DFT results

* AlInO3 [R3c]: DFT-PBEsol theoretical energy band gap 2.43 eV
* NbZrN2 [P-6m2]: DFT (r2SCAN) theoretical energy band gap 0.00 eV
* Ag2 Na2 O1 Te1 [Cmm2, #35]: DFT-PBE theoretical energy band gap 1.47 eV
* Hg2 S1 Se1 [P3m1, #156], (11-20) surface, 6.4 Å slab: hybrid DFT (HSE06) theoretical energy band gap 2.01 eV
* Be1 O2 Zn1 [I-42d, #122]: DFT-PBEsol theoretical energy band gap 2.55 eV
* monoclinic ZrO2 [P21/c], (001) surface, 7.8 Å film: HSE06@PBE theoretical energy band gap 5.80 eV; vs measured: bulk ZrO2 (P21/c): band gap 5.3 eV
* NaLiO8Cl2 [Amm2]: DFT-PBE theoretical energy band gap 5.36 eV
* CdZnSe2 [P3m1], (11-20) surface, 8.3 Å film: PW91 theoretical energy band gap 1.79 eV; vs measured: bulk CdZnSe2 (alloy, F-43m): band gap 2.1 eV (experimental value quoted from Adachi's 2009 compilation)
* Ba1 Cd1 F1 P1 [P4/nmm, #129], (100) surface, 8.7 Å slab: hybrid DFT (HSE06) theoretical energy band gap 1.78 eV
* As1 Cd2 I1 [P3m1, #156]: hybrid DFT (HSE06) theoretical energy band gap 0.53 eV
* defect stannite ZnIn2Se4 [I-42m], (101) surface, 15.7 Å film: HSE06@PBE theoretical energy band gap 1.67 eV; vs measured: ZnIn2Se4 (I-42m): band gap 1.82 eV (film, 293 K, optical absorption)
* Ge1 Si5 [I-4m2, #119], (100) surface, H-passivated thin film, t = 3.9 Å: HSE06@PBE theoretical energy band gap 2.88 eV
* Cd1 Hg1 S3 Zn1 [P3m1, #156], (11-20) surface, 8.0 Å slab: DFT-PBEsol theoretical energy band gap 1.45 eV
* S1 Se1 W1 [R3m, #160], atomically thin sheet, 3 ML: HSE06@PBE theoretical energy band gap 0.98 eV; vs measured: S1 Se1 W1 (R3m): optical gap 1.77 eV (film, 1 layer, 295 K, micro-photoluminescence peak)
* Ge1 Si1 [Pmna, #53]: HSE06@PBE theoretical energy band gap 1.01 eV; vs measured: Si0.5Ge0.5 (alloy, amorphous): optical gap 1.45 eV (film, hydrogenated a-Si,Ge:H, about 50 at.% Ge, glow discharge, Tauc plot)
* In2AlGaO6 [R3]: PBE0@PBE theoretical energy band gap 4.48 eV